We ran r²SCAN+rVV10 on orthorhombic LaSiBi in Cmcm, orthorhombic and found that its volume is 27.8 Å3/atom.
When triclinic CaHfTi₂O₇ (calcium hafnium titanium oxide) in P1̄, triclinic is calculated with r²SCAN, the volume is 11.4 Å3/atom.
We ran r²SCAN+U on triclinic Ag₄CoF₇ (silver cobalt fluoride) in P1̄, triclinic and found that its volume is 13.8 Å3/atom.
When tetragonal BaIr₂In₂ intermetallic in I4/mmm, tetragonal is calculated with r²SCAN, the volume is 23.5 Å3/atom.
We ran r²SCAN on triclinic Ag₂PbAlF₈ (silver lead aluminum fluoride) in P1̄, triclinic and found that its volume is 14.2 Å3/atom.
When Hf9Mo4P in P63/mmc is calculated with r²SCAN, the volume is 19.8 Å3/atom.
In the lab, K3Cu8S6 (C2/m) shows a volume of 18.72 Å³/atom (diffraction). We ran r²SCAN on K3Cu8S6 in C2/m and found that its volume is 18.3 Å3/atom.
When tetragonal TiCo₆Ga intermetallic in P4/mmm, tetragonal is calculated with r²SCAN, the volume is 11.6 Å3/atom.
When trigonal NaZnScCl₆ (sodium zinc scandium chloride) in P3̄1c, trigonal is calculated with r²SCAN+rVV10, the volume is 23.2 Å3/atom.
When hexagonal Hf₃CoPd₂Zn₃ intermetallic in P6̄2m, hexagonal is calculated with r²SCAN, the volume is 16.3 Å3/atom.
We ran r²SCAN+U+rVV10 on NiMn2O6 in P-31m and found that its volume is 10.2 Å3/atom.
We ran r²SCAN on Ag4SeF2 in Fdd2 and found that its volume is 17.9 Å3/atom.
When trigonal CsKPuF₆ (cesium potassium plutonium fluoride) in P3̄1c, trigonal is calculated with r²SCAN, the volume is 24.4 Å3/atom.
When orthorhombic Ca₂NiRuSn₄ intermetallic in Amm2, orthorhombic is calculated with r²SCAN, the volume is 21.8 Å3/atom.
When orthorhombic Rb₂NbPdS₄ (rubidium niobium palladium sulfide) in Fddd, orthorhombic is calculated with r²SCAN+rVV10, the volume is 27.3 Å3/atom.
We ran r²SCAN on TmCuIn in P-62m and found that its volume is 20.1 Å3/atom.
When rhombohedral Pa₄CmO₁₀ in R3̄m, rhombohedral is calculated with r²SCAN, the volume is 13.6 Å3/atom.
We ran r²SCAN+rVV10 on rhombohedral K₄Ce₃BiSe₈ (potassium cerium bismuth selenide) in R3̄m, rhombohedral and found that its volume is 30.8 Å3/atom.
We ran r²SCAN+rVV10 on Rb2CeCl8 in C2/m and found that its volume is 32.3 Å3/atom.
We ran r²SCAN on Sr4ZnSn in P-1 and found that its volume is 39.9 Å3/atom.
We ran r²SCAN on FeCu3Al4 in P4/mmm and found that its volume is 12.6 Å3/atom.
When orthorhombic BaMg₅Ga₂ intermetallic in Immm, orthorhombic is calculated with r²SCAN, the volume is 25.0 Å3/atom.
When tetragonal SrCd₂MnF₈ (strontium cadmium manganese fluoride) in I4̄, tetragonal is calculated with r²SCAN+U, the volume is 13.7 Å3/atom.
We ran r²SCAN on tetragonal HfNi₂Pd intermetallic in P4/mmm, tetragonal and found that its volume is 13.7 Å3/atom.
When hexagonal Sc₃MnIn₃Ge₂ (scandium manganese indium germanide) in P6̄2m, hexagonal is calculated with r²SCAN, the volume is 20.1 Å3/atom.
When tetragonal K₅PtAuO₂ (potassium platinum gold oxide) in P4/mmm, tetragonal is calculated with r²SCAN+rVV10, the volume is 27.6 Å3/atom.
When orthorhombic CaCuAsO₄ in Imma, orthorhombic is calculated with r²SCAN, the volume is 12.8 Å3/atom.
We ran r²SCAN+rVV10 on CaIn2As in Amm2 and found that its volume is 25.7 Å3/atom.
When tetragonal NbPd₂Pt₅ intermetallic in I4/mmm, tetragonal is calculated with r²SCAN, the volume is 15.4 Å3/atom.
We ran r²SCAN on tetragonal TaFeNi₁₄ intermetallic in P4/mmm, tetragonal and found that its volume is 11.0 Å3/atom.
We ran r²SCAN on tetragonal Zr₄FeZn intermetallic in P4/mcc, tetragonal and found that its volume is 19.6 Å3/atom.
When monoclinic Sc₆As₃TeS₂ in C2/m, monoclinic is calculated with r²SCAN, the volume is 20.4 Å3/atom.